First-principles data

rVV10 predicts that SnHgTiTe4 (R3m, no. 160) has a cell length a of 4.200 Å, a c-axis lattice parameter of 42.76 Å, a density ρ of 6.694 g/cc and a mean nearest-neighbour distance of 2.903 Å. PBE gives cotunnite-type SrH2 ((001) in-plane biaxial strain of -2.4%) a cell length a of 6.212 Å, a lattice constant b of 3.767 Å, a c-axis lattice parameter of 7.412 Å, a density ρ of 3.433 g/cc, a mean nearest-neighbour distance of 2.470 Å and a minimum first-shell coordination distance d_min of H of 2.408 Å. Experiment gives SrH2 (Pnma) a = 6.361, b = 3.857, c = 7.303 Å (293 K, diffraction, on the paper's own axes). Experiment gives unstrained SrH2 (orthorhombic, Pnma) a density of 3.269 g/cm³. r²SCAN predicts that RhCu2Al6 (C2/m, no. 12) has a cell length a of 8.086 Å, a lattice constant b of 5.928 Å, a c-axis lattice parameter of 6.560 Å, a density ρ of 4.455 g/cc, a mean nearest-neighbour distance of 2.491 Å and an angle between the a and c axes of the conventional cell of 111.7 degrees. PBE predicts that AlSn (P-6m2) (-1.5% uniaxial strain along [0001]) has a cell length a of 4.284 Å, a c-axis lattice parameter of 3.171 Å, a density ρ of 4.801 g/cc, a mean nearest-neighbour distance of 2.938 Å, a minimum first-shell coordination distance d_min of Al of 2.938 Å and a longest Al–neighbour distance in the first coordination sphere of 3.171 Å. PBE+U predicts that SrNiGeO4 (Pnma) has a cell length a of 11.86 Å, a lattice constant b of 6.666 Å and a c-axis lattice parameter of 5.055 Å. PBEsol gives LaInO3 (R-3c, no. 167) a cell length a of 5.882 Å, a c-axis lattice parameter of 13.94 Å, a density ρ of 7.197 g/cc, a mean nearest-neighbour distance of 2.183 Å, a minimum first-shell coordination distance d_min of O of 2.150 Å and a longest O–neighbour distance in the first coordination sphere of 2.318 Å. r²SCAN gives LaLuSc2O6 (P-3m1, no. 164) a cell length a of 3.641 Å, a c-axis lattice parameter of 12.32 Å, a density ρ of 5.869 g/cc, a mean nearest-neighbour distance of 2.114 Å, a minimum first-shell coordination distance d_min of Sc of 2.030 Å and a longest Sc–neighbour distance in the first coordination sphere of 2.102 Å. rev-vdW-DF2 predicts that Ge2BiSb3Te8 (Pm) (-1% biaxial strain in the (001) plane) has a cell length a of 7.382 Å, a lattice constant b of 4.251 Å, a c-axis lattice parameter of 14.19 Å, a density ρ of 6.592 g/cc, a mean nearest-neighbour distance of 2.973 Å and a minimum first-shell coordination distance d_min of Ge of 2.831 Å. PBE+U predicts that FeNi2F9 (P-3m1, no. 164) has a cell length a of 5.420 Å and a c-axis lattice parameter of 6.589 Å. PBEsol gives Fe2PtNi (Pmm2, no. 25) a cell length a of 3.616 Å, a lattice constant b of 3.652 Å, a c-axis lattice parameter of 11.03 Å, a density ρ of 12.50 g/cc and a mean nearest-neighbour distance of 2.564 Å. PBE gives GeMo3C3Sn (P3m1, no. 156) a cell length a of 3.495 Å, a c-axis lattice parameter of 11.95 Å, a density ρ of 6.771 g/cc, a mean nearest-neighbour distance of 2.096 Å, a minimum first-shell coordination distance d_min of C of 1.952 Å and a longest C–neighbour distance in the first coordination sphere of 2.190 Å. PBEsol predicts that ordered Sc0.75In0.25N (C2/m, no. 12) ((001) in-plane biaxial strain of -1%) has a cell length a of 10.45 Å, a lattice constant b of 3.171 Å, a c-axis lattice parameter of 5.556 Å, a density ρ of 5.593 g/cc, a mean nearest-neighbour distance of 2.207 Å and a minimum first-shell coordination distance d_min of In of 2.288 Å. PBEsol gives ordered Ga0.5Al0.5N (Pmn21, no. 31) ((100) in-plane biaxial strain of +1.5%) a cell length a of 3.119 Å, a lattice constant b of 5.531 Å, a c-axis lattice parameter of 5.169 Å, a density ρ of 4.645 g/cc, a mean nearest-neighbour distance of 1.915 Å and a minimum first-shell coordination distance d_min of N of 1.903 Å. PBEsol gives PbTi2SiO8 (P3m1, no. 156) (3 GPa) a cell length a of 5.818 Å, a c-axis lattice parameter of 9.610 Å, a density ρ of 2.705 g/cc, a mean nearest-neighbour distance of 1.724 Å, a minimum first-shell coordination distance d_min of Si of 1.600 Å and a longest Si–neighbour distance in the first coordination sphere of 1.618 Å. PBEsol gives ordered Ge1.5Si1.5N4 (P-6, no. 174) (+1% strain applied along the [0001] axis) a cell length a of 7.818 Å, a c-axis lattice parameter of 3.024 Å, a density ρ of 4.297 g/cc, a mean nearest-neighbour distance of 1.769 Å, a minimum first-shell coordination distance d_min of Ge of 1.829 Å and a longest Ge–neighbour distance in the first coordination sphere of 1.856 Å. PBE+D3(BJ) gives TaMoS2Se2 (P-6m2) (-3% biaxial strain in the (0001) plane) a cell length a of 3.186 Å, a c-axis lattice parameter of 12.46 Å, a density ρ of 7.561 g/cc, a mean nearest-neighbour distance of 2.482 Å, a minimum first-shell coordination distance d_min of Mo of 2.408 Å and a longest Mo–neighbour distance in the first coordination sphere of 2.408 Å. r²SCAN predicts that Ti5CN4 (I4/m, no. 87) ((001) in-plane biaxial strain of -0.8%) has a cell length a of 6.685 Å, a c-axis lattice parameter of 4.268 Å, a density ρ of 5.352 g/cc, a mean nearest-neighbour distance of 2.096 Å, a minimum first-shell coordination distance d_min of Ti of 2.090 Å and a longest Ti–neighbour distance in the first coordination sphere of 2.141 Å. PBEsol predicts that ordered W0.25Mo0.75Ru3 (Pmm2, no. 25) has a cell length a of 4.314 Å, a lattice constant b of 5.440 Å, a c-axis lattice parameter of 9.414 Å, a density ρ of 12.66 g/cc, a mean nearest-neighbour distance of 2.666 Å and a minimum first-shell coordination distance d_min of W of 2.673 Å. PBE gives Ge3Si2C3 (P3m1) a cell length a of 3.299 Å, a c-axis lattice parameter of 11.78 Å, a density ρ of 4.635 g/cc and a mean nearest-neighbour distance of 1.962 Å. PBE+D3(BJ) predicts that TiSnS4 (P3m1, no. 156) has a cell length a of 3.530 Å, a c-axis lattice parameter of 11.45 Å, a density ρ of 3.962 g/cc, a mean nearest-neighbour distance of 2.496 Å, a minimum first-shell coordination distance d_min of Ti of 2.447 Å and a longest Ti–neighbour distance in the first coordination sphere of 2.452 Å. PBE predicts that L12 Fe3Pt (Pm-3m, no. 221) (3 GPa) has a cell length a of 3.713 Å, a density ρ of 11.76 g/cc, a mean nearest-neighbour distance of 2.626 Å, a minimum first-shell coordination distance d_min of Fe of 2.626 Å, a longest Fe–neighbour distance in the first coordination sphere of 2.626 Å and a (V − V_0)/V_0 of -1.524 %. Experiment gives Fe3Pt (cP4, Pm-3m) at ambient pressure a = 3.76 Å. PBEsol gives Sc2AlGaO6 (Cm) a cell length a of 12.70 Å, a lattice constant b of 3.140 Å, a c-axis lattice parameter of 5.892 Å, a density ρ of 4.084 g/cc, a mean nearest-neighbour distance of 1.859 Å and an angle between the a and c axes of the conventional cell of 102.1 degrees. PBEsol gives InAl2N3 (P3m1) (-1% uniaxial strain along [1-100]) a cell length a of 3.222 Å, a c-axis lattice parameter of 15.92 Å, a density ρ of 4.860 g/cc, a mean nearest-neighbour distance of 1.937 Å, a minimum first-shell coordination distance d_min of Al of 1.873 Å and a longest Al–neighbour distance in the first coordination sphere of 1.953 Å. PBE predicts that KScSn2O6 (Pmm2, no. 25) has a cell length a of 3.450 Å, a lattice constant b of 7.819 Å, a c-axis lattice parameter of 5.212 Å, a density ρ of 4.931 g/cc, a mean nearest-neighbour distance of 2.097 Å and a minimum first-shell coordination distance d_min of Sn of 1.988 Å. r²SCAN predicts that Sn2PbSi5 (Cmm2) (+1% biaxial strain in the (001) plane) has a cell length a of 8.329 Å, a lattice constant b of 8.448 Å, a c-axis lattice parameter of 5.884 Å, a density ρ of 4.693 g/cc, a mean nearest-neighbour distance of 2.500 Å and a minimum first-shell coordination distance d_min of Pb of 2.632 Å. PBEsol gives rock-salt CdS (Fm-3m, no. 225) a cell length a of 5.391 Å, a density ρ of 6.125 g/cc and a mean nearest-neighbour distance of 2.695 Å. Experiment gives CdS (Fm-3m) a = 5.464 Å (powder). Experiment gives CdS (greenockite, hexagonal, P63mc) a density of 4.82 g/cm³. PBE gives InGaMgO4 (R3m, no. 160) a cell length a of 3.384 Å, a c-axis lattice parameter of 25.58 Å, a density ρ of 5.359 g/cc and a mean nearest-neighbour distance of 2.011 Å. PBEsol predicts that VWN2 (Pmm2, no. 25) (2.5 GPa) has a cell length a of 2.740 Å, a lattice constant b of 2.794 Å, a c-axis lattice parameter of 4.814 Å, a density ρ of 11.84 g/cc, a mean nearest-neighbour distance of 2.101 Å and a minimum first-shell coordination distance d_min of W of 2.117 Å. PBEsol gives PtNi3GeSi3 (Pm) (+3% uniaxial strain along [100]) a cell length a of 5.389 Å, a lattice constant b of 3.381 Å, a c-axis lattice parameter of 5.715 Å, a density ρ of 8.420 g/cc, a mean nearest-neighbour distance of 2.324 Å and a minimum first-shell coordination distance d_min of Ni of 2.244 Å. PBE+U gives Gd2Rh3Ga9 (Cmcm, no. 63) a cell length a of 13.12 Å, a lattice constant b of 7.624 Å and a c-axis lattice parameter of 9.585 Å. PBEsol gives PbSnHfTiO6 (F-43m, no. 216) a cell length a of 8.025 Å, a density ρ of 8.330 g/cc, a mean nearest-neighbour distance of 2.139 Å, a minimum first-shell coordination distance d_min of Ti of 1.950 Å and a longest Ti–neighbour distance in the first coordination sphere of 1.950 Å. PBEsol gives gamma-Ge3N4 a cell length a of 8.230 Å, a density ρ of 6.529 g/cc, a mean nearest-neighbour distance of 1.924 Å and a minimum distance from Ge to any other atom of 1.897 Å. When it is measured, a = 8.213 Å (powder, X-ray diffraction) and the density is 6.57 g/cm³ (γ, spinel).